Simulation summary

compound & space group & system & experiment & functional & remark & result \\
\hline
PdNiSi2 & Pmn21 & (010) surface, 10.7 Å film & - & vdW-DF & - & surface energy per unit area 1.49 J m⁻² \\
TiWGe & P-62m & (10-10) surface, 12.1 Å film & - & DFT-PBEsol & - & work function 4.38 eV \\
O3-NaCrO2 & R-3m & neutral Cr vacancy, 28-atom cell & - & DFT-PBEsol & not the ground state & calculated largest energy gap near the Fermi level 0.803 eV; calculated highest occupied to lowest unoccupied eigenvalue gap 0.353 eV \\
TaWMo$_{2}$ & Fm$\bar{3}$m & Ag on the Mo site, substitution level 1/16 & - & MACE-MPA-0 (machine-learned potential) & - & ΔE$_{sub}$ 2.03 eV \\
Hf3WC4 & R-3m & neutral C vacancy (next to 6 Hf), 32-atom cell, from the pure elements & - & MACE-MPA-0 (machine-learned potential) & - & E$_{form}$ 1.34 eV \\
HfSnS$_{2}$Se$_{2}$ & Pm & - & - & PBE+D3(BJ) & - & calculated highest occupied to lowest unoccupied eigenvalue gap 0.000 eV; calculated largest energy gap near the Fermi level 0.218 eV \\
B1 SrSe & - & - & volume 30.23 Å³/atom (diffraction) & PET-OMAD-S+D3(BJ) (machine-learned potential) & - & mean atomic volume 28.5 Å3/atom \\
In$_{2}$GaAlN$_{4}$ & Cm & - & - & SevenNet-l3i5 (machine-learned potential) & - & alloy formation enthalpy from the Cm parent compounds Ga$_{3}$AlN$_{4}$ and In$_{3}$AlN$_{4}$ 26.74 meV per atom \\
NbW$_{2}$ & Fmmm & (010) surface plane, thickness t = 4.6 Å & - & DFT-PBE & - & work function 4.54 eV \\
Ge3Si2C & Cm & As substituting for Ge (next to 1 C), 1 in 18 & - & DFT-PBEsol & - & a-axis length 12.19 Å; cell length b 3.656 Å; unit-cell parameter c 5.192 Å; mean distance between the dopant and the closest atom 2.013 Å; volume change per atom 0.239 % \\
InAl$_{2}$P$_{3}$ & Pmm2 & - & - & PBE0 & - & calculated largest energy gap near the Fermi level 2.913 eV; calculated highest occupied to lowest unoccupied eigenvalue gap 2.913 eV \\
Cd$_{2}$Zn$_{2}$SeTe$_{3}$ & R3m & (11$\bar{2}$0) surface plane, thickness t = 11.1 Å & - & DFT-PBE & - & valence band maximum below the vacuum level 5.31 eV \\
Cs$_{2}$PbCdBr$_{5}$Cl & P4/mmm & - & - & DFT-PBE & doubtful: the cell and its end members may not have kept one structure & alloy formation enthalpy from the P4/mmm parent compounds Cs$_{2}$PbCdCl$_{6}$ and Cs$_{2}$PbCdBr$_{6}$ 12.51 meV per atom \\
NbW2MoS8 & Pmm2 & neutral Mo-on-W antisite (site 2 of 2), 24-atom cell, from the pure elements & - & PBE+D3(BJ) & - & E$_{form}$ -0.19 eV \\
Ge$_{7}$Si$_{5}$ & P3m1 & In on the Si site (site 1 of 5), substitution level 1/15 & - & DFT-PBEsol & doubtful & ΔE$_{sub}$ 0.81 eV \\
WO$_{2}$Cl$_{2}$ & Pmc2$_{1}$ & - & WO2Cl2 (Cc): band gap 2.8 eV (UV-vis diffuse reflectance) & HSE06@PBE & - & calculated minimum direct energy gap 3.308 eV \\
fergusonite YNbO$_{4}$ & C2/c & (010) surface plane, thickness t = 11.1 Å & - & DFT-PBE & - & mean nearest-neighbour distance 1.938 Å; vertical distance between the film's topmost and bottommost nuclei 10.24 Å; smallest interatomic separation 1.846 Å \\
Al$_{4}$C$_{2}$SO & Pm & - & - & DFT-PBEsol & - & mass density 2.626 g/cm^3; mean nearest-neighbour distance 1.959 Å; mean O–neighbor distance (4 nearest neighbors) 2.214 Å; mean S–neighbor distance (4 nearest neighbors) 2.373 Å \\
W$_{2}$MoSi$_{6}$ & Immm & Ge on the Si site (next to 2 Mo, 5 Si and 3 W), x_Ge = 5.56% & - & DFT-PBE & - & a-axis length 3.233 Å; cell length b 7.890 Å; unit-cell parameter c 9.699 Å; average distance from the dopant site to its 10 nearest neighbors 2.660 Å; volume change per atom 0.696 % \\
Sb4As3Br3 & P-1 & Se substituting for Br (next to 6 Sb), 1 in 9 & - & PBE+D3(BJ) & - & a-axis length 4.026 Å; cell length b 7.251 Å; unit-cell parameter c 9.607 Å; average distance from the dopant site to its 6 nearest neighbors 3.064 Å; volume change per atom -1.568 % \\
InAl2N3 & Cm & - & - & r2SCAN+D3(BJ) & doubtful: it includes the strain energy of another functional's geometry & E$_{form}$ -1.09 eV/atom \\
Cs2LiGaH4F2 & C2/m & - & - & DFT-HSE06 & - & calculated largest energy gap near the Fermi level 3.687 eV; calculated highest occupied to lowest unoccupied eigenvalue gap 3.687 eV \\
In$_{4}$NP$_{2}$As & R3m & (11$\bar{2}$0) surface plane, thickness t = 6.1 Å & - & PET-OMat-S+D3(BJ) (machine-learned potential) & - & surface energy per unit area 0.72 J m⁻² \\
MoSSe & R3m & As on the S site, ε$_{biaxial}$ = -3%, strain plane (0001) in the ordered-cell basis, doping level 1/12 & - & PBE+D3(BJ) & - & a-axis length 3.120 Å; unit-cell parameter c 18.45 Å; average distance from the dopant site to its 3 nearest neighbors 2.515 Å; volume change per atom -1.506 % \\
cubic SiAs$_{2}$ & - & Se on the As site, substitution level 1/16 & - & PET-OMAD-S (machine-learned potential) & - & ΔE$_{sub}$ -0.22 eV \\
bcc Ta & - & - & shear modulus 69 GPa (0 K), Young's modulus 185.7 GPa (bcc, polycrystal, 298 K), C11 266 GPa (bcc), C12 161 GPa (single crystal, 300 K), C44 82 GPa (bcc), Poisson's ratio 0.35 (annealed) & MACE-MPA-0 (machine-learned potential) & - & G$_{H}$ 34.27 GPa; E$_{VRH}$ 97.33 GPa; elastic constant C$_{11}$ 240.6 GPa; elastic constant C$_{12}$ 184.0 GPa; elastic constant C$_{44}$ 38.95 GPa; ν$_{H}$ 0.420 \\
In2PAs & R-3m & (11-20) surface, 5.9 Å film & - & DFT-PBEsol & - & work function 4.63 eV \\
KCuNb$_{2}$O$_{6}$ & R32 & neutral K vacancy, 40-atom supercell & - & DFT-PBE & - & average outward movement of the atoms coordinating the defect site -0.089 Å; maximum host-atom displacement 0.186 Å \\
SiGe$_{3}$ & P3m1 & - & - & DFT-PBE & - & mean atomic volume 23.0 Å3/atom \\
TaWS$_{2}$Se$_{2}$ & P$\bar{6}$m2 & - & - & PBE+D3(BJ) & - & a-axis length 3.282 Å; unit-cell parameter c 12.40 Å \\
Na2Li4CdCl8 & I4/mmm & neutral F interstitial, 30-atom cell, from the pure elements & - & PBE+D3 & doubtful: it includes the strain energy of another functional's geometry & E$_{form}$ -0.84 eV \\
Sn$_{2}$Ge$_{4}$Se$_{3}$Te$_{3}$ & Cm & (010) surface plane, thickness t = 18.8 Å & - & DFT-PBE & - & electron affinity (EA) 4.06 eV \\